DFT results

We ran HSE06@PBE on a two-dimensional structure of 4H-gallium(II) selenide (1 monolayer) and found that its theoretical smallest direct gap is 2.998 eV. Experiment gives GaSe (P63mc) a band gap of 3.5 eV (film, 1 layer, 77 K, scanning tunnelling spectroscopy).
We ran PET-OMat-S (machine-learned potential) on the (110) face of MnFeNi (I4mm) (5.2 Å slab) (remark: not the ground state) and found that its surface energy per unit area is 2.31 J m⁻².
When neutral Nb on the Ta site in TaNbCo$_{6}$ (P4/mmm) (32 atoms/cell) is calculated with PBE, the average outward displacement of the defect's nearest neighbors is -0.002 angstrom and the maximum host-atom displacement is 0.002 angstrom.
When CoAgAl$_{2}$ (P4/mmm) is calculated with LDA (remark: doubtful), the mean Fermi velocity ⟨v$_{F}$⟩ is 4.640 10⁵ m/s.